Calculated properties

At the PBE level, Ni3FeMn2 [No. 47] (-1% uniaxial strain along [100]) shows a total magnetic moment per atom of 1.06 μB per atom.
According to PBEsol, TaCrO4 [No. 109] (+1% biaxial strain in the (001) plane) has a total magnetic moment per atom of 0.50 μB per atom.
According to PBE+U, V2Cs2O3F2 [No. 12] has a total magnetic moment per atom of 0.00 μB per atom.
According to PBE, Co2LaAs2 [No. 139] (on the lattice of LaCo2P2) has a total magnetic moment per atom of 0.12 μB per atom. Measurements on unstrained Co2LaAs2 (I4/mmm) find a saturation moment per atom of 0.2 μB (single crystal, 2 K, magnetization against field).
At the PBEsol level, a two-dimensional structure of Bi2MnTe4 (+6% biaxial strain in its plane) shows a total magnetic moment per atom of 0.71 μB per atom.
At the LDA level, TiZrMn2O6 [No. 146] shows a total magnetic moment per atom of 0.00 μB per atom.
At the PBE+U level, cubic perovskite MnCsF3 shows a total magnetic moment per atom of 0.00 μB per atom.
At the PBE level, LiNbO3-type FeTiO3 (+2.4% uniaxial strain along [0001], other dimensions held) shows a total magnetic moment per atom of 0.00 μB per atom.
According to r2SCAN, SnCo7O12 [No. 148] has a total magnetic moment per atom of 0.25 μB per atom.
According to TPSS, γ′-Fe4C [No. 221] has a total magnetic moment per atom of 1.65 μB per atom.
At the PBE level, Sn2Ag3Co3 [No. 25] (remark: doubtful: the k-mesh, or the interpolation on it, may be too coarse) shows a total magnetic moment per atom of 0.58 μB per atom.
According to revPBE, AlFe2Mn [No. 166] has a total magnetic moment per atom of 0.00 μB per atom. Measurements on AlFe2Mn (Fm-3m) find a saturation moment per atom of 0.33 μB (spontaneous magnetisation).
At the PBE+U level, CrAg2LiF6 [No. 14] shows a total magnetic moment per atom of 0.30 μB per atom.
At the PBE+U level, Sr4Ti2CrO10 [I4/mmm] shows a total magnetic moment per atom of 0.12 μB per atom.
At the PBE+U level, Gd3Pd5Ga [Imma] shows a total magnetic moment per atom of 2.42 μB per atom.
According to PBE+D3(BJ), TiPS3 [No. 148] has a total magnetic moment per atom of 0.13 μB per atom.
According to SCAN, KTiOSe [Pmm2] (-1.5% biaxial strain in the (100) plane) has a total magnetic moment per atom of 0.25 μB per atom.
At the PBEsol level, VTiO4 [No. 31] (+0.5% biaxial strain in the (001) plane) shows a total magnetic moment per atom of 0.17 μB per atom.
According to LAK, B2 CdNd (-1% biaxial strain in the (110) plane) has a total magnetic moment per atom of 1.98 μB per atom.
According to PBE+U, CoFeAs2O8 [No. 5] has a total magnetic moment per atom of 0.00 μB per atom.
According to PBEsol, Ta6VSiC4 [P-6m2] has a total magnetic moment per atom of 0.11 μB per atom.
At the PBEsol level, TiYSi [No. 129] shows a total magnetic moment per atom of 0.00 μB per atom.
According to PBE, Heusler Pd2MnGe [No. 225] has a total magnetic moment per atom of 1.04 μB per atom. Measurements on it find a saturation moment per atom of 0.8 μB (L2_1, additional phase present).
At the PBEsol level, bcc Fe [Im-3m] (+1.5% biaxial strain in the (111) plane) shows a total magnetic moment per atom of 2.14 μB per atom. In the lab, unstrained Fe (Im-3m) shows a saturation moment per atom of 2.22 μB (ground state).